1. PrAs in Fm-3m: DFT-LDA volume 26.4 Å³ per atom [experimental value: volume = 26.96 Å³/atom (diffraction)]
2. monoclinic CoP₂ in P2₁/c: r2SCAN meta-GGA volume 12.9 Å³ per atom
3. NaTl-type LiIn: PBE0 volume 19.7 Å³ per atom [experimental value: volume = 19.53 Å³/atom (diffraction)]
4. cubic KB₆ in Pm3̄m: r²SCAN-L volume 10.6 Å³ per atom
5. α-V₂C: PBE+D3 volume 10.6 Å³ per atom [experimental value: volume = 10.99 Å³/atom (diffraction)]
6. Na3Li(SO4)2·6H2O in R3c: PBE+D3 volume 9.6 Å³ per atom
7. rock-salt RbH in Fm3̄m: optB88-vdW volume 26.1 Å³ per atom [experimental value: volume = 27.35 Å³/atom (298 K, diffraction)]
8. orthorhombic CsCeCdSe₃ in Cmcm: DFT (PBEsol) volume 32.2 Å³ per atom [experimental value: volume = 32.91 Å³/atom (153 K, diffraction)]
9. hcp Tb in P6₃/mmc: revPBE+D3 volume 30.9 Å³ per atom [experimental value: volume = 31.97 Å³/atom (diffraction)]
10. hexagonal RbSc(SeO₃)₂ in P6₃mc: vdW-DF-cx volume 16.4 Å³ per atom [experimental value: volume = 16.57 Å³/atom (298 K, diffraction)]
11. marcasite-type OsP₂: vdW-DF3-opt2 volume 14.8 Å³ per atom [experimental value: volume = 14.64 Å³/atom (diffraction)]
12. rock-salt LaS in Fm3̄m: HSE06+D3 volume 24.0 Å³ per atom [experimental value: volume = 24.24 Å³/atom (diffraction)]